Computed values

Compound, Symmetry, Case, Theory, Remark, Result, experiment
Rb3Ag2F6, C2/c, -, r²SCAN, -, density 4.75 g/cm^3; signed distance to the hull of all other phases (positive above) 11 meV per atom; cohesive energy 3.39 eV/atom, -
Ni-Sn compound NiSn, "P6/mmm, #191", -, r²SCAN, -, V/N 17.1 A^3/atom, NiSn (P63/mmc): volume 18.18 Å³/atom (diffraction)
Sc3CO2, C2/c, -, r²SCAN, -, "ρph(300 K) along the best-conducting direction (r2SCAN) 12.56 μΩ-cm; ρ_max/ρ_min over crystal directions in r2SCAN 1.11; r2SCAN electron-phonon resistivity at 77 K in the Ziman approximation 0.41 μΩ-cm; phonon-limited temperature coefficient of resistivity α (r2SCAN, 300 K) 0.504 % per K; Drude relaxation time at 300 K (r2SCAN) 16.8 fs; r2SCAN plasma frequency 4.72 eV", -
K2TiSi3O9, "R3, #146", -, r²SCAN+rVV10, -, shear modulus μ 43 GPa; E 101 GPa, -
CuIn5Te8 (copper indium telluride), "P-42m, #111", -, perturbation theory (r²SCAN), -, AMSET input high-frequency relative permittivity 10.0, -
AgCuCdSiTe4, "I-4, #82", -, HSE06+D3, -, calculated Eg 1.32 eV, -
Sr4BiO7 (strontium bismuth oxide), "P21, #4", -, r²SCAN, -, B0 87 GPa, -
Sr4GaSi3 (strontium gallium silicide), "Amm2, #38", -, r²SCAN, -, ΔEf -0.56 eV/atom, -
ordered W0.875Mo0.125Se2, "P-6m2, #187", -, r²SCAN+D4, -, V/N 20.9 A^3/atom, -
PaZr, P4/mmm, -, r²SCAN, -, B0 86 GPa, -
Cu3TiSe4 (copper titanium selenide), "P-43m, #215", -, r²SCAN, -, bulk resistivity at room temperature 147.5 μΩ-cm, -
Al5Te4Se4, "F-43m, #216", -, r²SCAN, -, calculated Eg 0.00 eV, -
Ba-Mg-Au compound BaMg5Au3, "Cmcm, #63", (113) surface plane, r²SCAN, perhaps lowered by a distortion, γ_surf 0.75 J/m², -
W2Si (tungsten silicide), "I4/mcm, #140", -, "Eliashberg theory (on r²SCAN's linear response, with PBEsol's spin-orbit correction)", -, "r2SCAN superconducting coherence length in the clean limit, including any spin-orbit correction 164 nm; r2SCAN λ⟨ω²⟩ with spin-orbit correction where applied 274 meV²; r2SCAN logarithmically averaged phonon energy ħω_log, with the spin-orbit coupling correction if any 16.7 meV", -
Dy-Ti-Fe-Co compound DyTiFe5Co6, "Imm2, #44", (110) surface plane, r²SCAN, -, γ_surf 2.18 J/m², -
realgar (tetraarsenic tetrasulfide), -, -, "PBEsol, with the gap widened to HSE06's", -, ion-clamped dielectric constant (Eg increased to the HSE06 value) 6.1; static relative permittivity εr with the bandgap opened to match HSE06 7.2, -